Calculated properties

compound	symmetry	system	theory	remark	volume [Å³/atom]	expt.
In2NAs	P3m1	-	GGA-PBEsol	-	21.2	-
PbGeAs₂	I4̄2d	-	GGA-PBEsol	-	25.3	-
In₂H₂O₂SeS	Pm	-	r²SCAN	-	16.5	-
ordered CuIn₀.₅Al₀.₅S₂	I4̄2m	-	HSE	-	20.0	-
ordered Hf₀.₅Ti₁.₅SiC₃	P3m1	-	optB88-vdW	-	12.7	-
SrCu₂O₂	I4₁/amd	-	rigid-ion Morse (force field)	doubtful: it relaxed to a cell whose proportions differ from the given one's by over 8%	13.7	-
ordered ZrS₀.₅Se₀.₅Te	Pm	-	r2SCAN+rVV10	-	27.7	-
BaBiAsB₂O₇	R3	-	r²SCAN	-	13.5	-
RbKPtC2	P3m1	-	GGA-PBEsol	-	24.5	-
RbSc₂Cl₇	Cmmm	under biaxial strain of +1.5% in the (001) plane	PET-OMat-S (machine-learned potential)	-	27.7	-
ordered ZrNb₀.₅Ta₀.₅N₂	Pmm2	-	MS-PBEl	-	11.3	-
ScPt2Ga	I4/mmm	-	r2SCAN+SOC	-	15.8	-
Ru₂AgCu₃	Amm2	at p = 6 GPa	GGA-PBEsol	-	12.8	-
CaZr2Pt3	P4/mmm	-	AM05	-	19.6	-
Zr₃IrZnNiAl₃	P6̄	-	WC	-	16.6	-
Zn₂Ga	P3̄m1	-	r2SCAN-L	-	15.8	-
GeSi5C2	Amm2	-	r²SCAN	-	15.1	-
Pt₂Cu₅Ni	I4/mmm	under biaxial strain of -2% in the (100) plane	HSE	-	12.4	-
α-Bi₂SeO₅	-	under biaxial strain of +4.5% in the (001) plane	r2SCAN+D3(BJ)	-	16.9	unstrained Bi2SeO5 (Aem2): volume 15.91 Å³/atom (293 K, diffraction)
MgLu₃O	Pm3̄m	under biaxial strain of +3% in the (111) plane	HSE	-	22.0	-
BaLa₂Ru	R3m	-	r²SCAN	-	39.1	-
SrCa2In2As4	C2/m	-	PET-OMat-S (machine-learned potential)	-	29.8	-
HfAuCu₄	F4̄3m	under biaxial strain of -1% in the (001) plane	PET-OMat-S (machine-learned potential)	-	13.7	-
TaAu5	C2/m	at 9 GPa	HSE	-	16.7	-